Within DFT-HSE06, Li3O4Sb in P2/c is found to have a computed smallest valence-to-conduction band separation at the same k-point of 5.21 eV.

Within DFT-HSE06, KO6SbW in Ima2 is found to have a computed smallest valence-to-conduction band separation at the same k-point of 4.67 eV.

Within DFT-HSE06, Li2FeSiO4 in Pmn21 is found to have a computed smallest valence-to-conduction band separation at the same k-point of 3.69 eV.

Within DFT-HSE06, LiAlAs2O7 in C2 is found to have a computed smallest valence-to-conduction band separation at the same k-point of 5.70 eV.

In the lab, CdSe (F-43m) shows a band gap of 1.7 eV (sphalerite, 300 K, direct). cubic CdSe in F-43m was studied in DFT-HSE06, where its computed smallest valence-to-conduction band separation at the same k-point equals 1.52 eV and its computed E_gap with SO coupling equals 1.39 eV.

Within r²SCAN+U, CrCsO7V2 in P2/c is found to have a computed smallest valence-to-conduction band separation at the same k-point of 1.89 eV.

CsTe4 in Pbcm was studied in DFT-HSE06, where its computed smallest valence-to-conduction band separation at the same k-point equals 1.12 eV and its computed E_gap with SO coupling equals 0.91 eV.

Within r²SCAN+U+rVV10, CrReOF5·4H2O in P2_1 is found to have a computed smallest valence-to-conduction band separation at the same k-point of 0.96 eV.

Within DFT-HSE06, Pb2MoO5 in C2/m is found to have a computed smallest valence-to-conduction band separation at the same k-point of 4.07 eV.

Within DFT-HSE06, SrY2Te4 in P2/m is found to have a computed smallest valence-to-conduction band separation at the same k-point of 1.39 eV.

Measurements on Al0.5In0.5N (alloy, wurtzite, P63mc) find an optical gap of 2.56 eV (film, sputtered on sapphire, degenerate n-type 10^20-10^21 cm-3, Burstein-Moss shifted). AlInN2 in Pna2_1 was studied in DFT-HSE06, where its computed smallest valence-to-conduction band separation at the same k-point equals 2.78 eV and its computed E_gap with SO coupling equals 2.77 eV.

Experiment gives AlLiSe2 (Pna21) a band gap of 3.6 eV (powder, optical band gap). Within DFT-HSE06, AlLiSe2 in Pna2_1 is found to have a computed smallest valence-to-conduction band separation at the same k-point of 4.17 eV.

When BaS (Fm-3m) is measured, the smallest direct gap is 3.94 eV (NaCl structure, 2 K, at X). Within DFT-HSE06, rock-salt BaS is found to have a computed smallest valence-to-conduction band separation at the same k-point of 3.28 eV.

Within DFT-HSE06, C3Sc4 in I-43d is found to have a computed smallest valence-to-conduction band separation at the same k-point of 0.97 eV.

LiN3Si2 in Cmc2_1 was studied in DFT-HSE06, where its computed smallest valence-to-conduction band separation at the same k-point equals 6.98 eV.

KSi2O3N in P6322 was studied in DFT-HSE06, where its computed smallest valence-to-conduction band separation at the same k-point equals 5.68 eV.

Within DFT-HSE06, Al2GeTe in I-42d is found to have a computed smallest valence-to-conduction band separation at the same k-point of 1.63 eV and a computed E_gap with SO coupling of 1.47 eV.

Within r²SCAN+U, CrO6PtSb in P4_2nm is found to have a computed smallest valence-to-conduction band separation at the same k-point of 1.57 eV and a computed E_gap with SO coupling of 1.53 eV.

As measured, CdP2Sn (I-42d) has a band gap of 1.17 eV and a band gap of 1.17 eV (chalcopyrite). Within DFT-HSE06, chalcopyrite CdP2Sn in I-42d is found to have a computed smallest valence-to-conduction band separation at the same k-point of 1.14 eV and a computed E_gap with SO coupling of 1.13 eV.

B3H8Na in Pmn2_1 was studied in DFT-HSE06, where its computed smallest valence-to-conduction band separation at the same k-point equals 7.05 eV.

N8O6P6Sr3 in P-3 was studied in DFT-HSE06, where its computed smallest valence-to-conduction band separation at the same k-point equals 6.02 eV.

Within DFT-HSE06, SrSiF6 in R-3m is found to have a computed smallest valence-to-conduction band separation at the same k-point of 10.07 eV and a computed E_gap with SO coupling of 10.07 eV.

Ba2Br2O in Ibam was studied in DFT-HSE06, where its computed smallest valence-to-conduction band separation at the same k-point equals 4.68 eV.

Within DFT-HSE06, ClI2Sc in C2/m is found to have a computed smallest valence-to-conduction band separation at the same k-point of 3.07 eV.